Calculated properties

MACE-MPA-0 (machine-learned potential) predicts that InBAl₂Sb₂As₂ in Pmm2 has a V/N of 24.9 Å³ per atom.

r2SCAN+rVV10 gives a sheet of CdF2 (two layers, turned 180°, F over F) a computed minimum direct band gap of 4.219 eV.

DFT (LDA) predicts that Sc in Fm-3m has a V/N of 22.3 Å³ per atom. Experimentally, it has a volume of 23.41 Å³/atom (diffraction).

MACE-MPA-0 (machine-learned potential) predicts that AlGaB4N6 in Pm (1 + 1 superlattice) has a Debye temperature from elastic constants of 1019 K.